DFT results

We ran B3LYP on monoclinic V2CaO6 (C2/m) (on the r2SCAN structure) (remark: it relaxed far from the starting structure) and found that its calculated smallest valence-to-conduction band separation at the same k-point is 4.78 eV.

When B1 CaTe is calculated with BLYP, the calculated smallest valence-to-conduction band separation at the same k-point is 2.77 eV.

We ran G0W0 from HSE06 on CsYTe3O8 (R-3) (on the r2SCAN structure) and found that its calculated smallest valence-to-conduction band separation at the same k-point is 5.74 eV.

We ran r²SCANh on monoclinic In6S7 (P21/m) (on the r2SCAN structure) and found that its calculated smallest valence-to-conduction band separation at the same k-point is 0.89 eV. Experimentally, it has a band gap of 0.93 eV (optical band-edge spectroscopy).

When orthorhombic VAgCs2S4 (Fddd) (on the r2SCAN+rVV10 structure) is calculated with G0W0 from PBE, the calculated smallest valence-to-conduction band separation at the same k-point is 3.06 eV.

We ran TASK on B6P (R-3m) (on the r2SCAN structure) and found that its calculated smallest valence-to-conduction band separation at the same k-point is 2.90 eV.

When tetragonal Zn3P2S8 (P-4n2) (on the r2SCAN structure) is calculated with G0W0 from PBE, the calculated smallest valence-to-conduction band separation at the same k-point is 3.90 eV. Experimentally, it has a band gap of 3.12 eV (optical).

We ran PBE0 on beta-CdP2 (P43212) and found that its calculated smallest valence-to-conduction band separation at the same k-point is 2.97 eV. In the lab, it shows a band gap of 2.02 eV (single crystal, 293 K).